[HSE06] Mg2AlSbN4 (space group Pmn21): volume = 12.5 Å³ per atom
[r2SCAN] rutile IrO2: volume = 10.6 Å³ per atom [experiment: volume 10.68 Å³/atom (diffraction)]
[r2SCAN] CrB-type ZrAl: volume = 19.6 Å³ per atom
[r2SCAN] PrAlO3 (space group R-3c): volume = 10.7 Å³ per atom [experiment: volume 10.78 Å³/atom (diffraction)]
[r2SCAN] Rh3Si4 (space group Pnma): volume = 14.2 Å³ per atom
[r²SCANh] Ag7CuZn16B8O32 (space group I-42m): volume = 10.2 Å³ per atom
[r²SCAN+U] double perovskite Ho2NiMnO6: volume = 10.7 Å³ per atom
[r²SCAN+rVV10] CuHg2InSe4 (space group Cm): volume = 26.4 Å³ per atom
[r2SCAN] BaPd2Ge (space group Pnma): volume = 21.7 Å³ per atom
[r2SCAN] PdPt4 (space group I4/m): volume = 15.2 Å³ per atom
[r²SCAN+rVV10] In3AsP2 (space group Cc): volume = 26.3 Å³ per atom
[r²SCAN+U] Ca16SnMo15O48 (space group P-1): volume = 12.0 Å³ per atom
[PBEsol] hcp Cd (space group P6_3/mmc): volume = 20.9 Å³ per atom [experiment: volume 21.59 Å³/atom (diffraction)]
[r²SCAN+rVV10] cubic PbTiO3 (space group Pm-3m): volume = 12.1 Å³ per atom [experiment: PbTiO3 (P4mm): volume 12.63 Å³/atom (diffraction)]
[r2SCAN] chalcopyrite CuAlSe2: volume = 21.6 Å³ per atom [experiment: volume 21.54 Å³/atom (diffraction)]
[r²SCAN+rVV10] SrSb2P (space group C2/m): volume = 29.1 Å³ per atom
[r²SCANh] Tl8Ti8W7TeO40F8 (space group C2): volume = 14.9 Å³ per atom
[r²SCANh] CaMg8Cd7O16 (space group P-1): volume = 11.1 Å³ per atom
[r2SCAN] Ni2TiSi (space group Fm-3m): volume = 11.8 Å³ per atom
[r²SCAN+rVV10] Sc18In12Te36Cl (space group P-1), spin polarization neglected: volume = 31.0 Å³ per atom
[r2SCAN] Ti4N3S (space group P63/mmc), no spin: volume = 10.7 Å³ per atom
[LDA] BaNi12B6 (space group R-3m): volume = 9.9 Å³ per atom [experiment: volume 10.65 Å³/atom (diffraction)]
[r2SCAN] Ba3MgSi2O8 (space group P-3): volume = 14.2 Å³ per atom
[HSE06+D3] ordered In0.25Ga0.75As (space group P-43m): volume = 23.3 Å³ per atom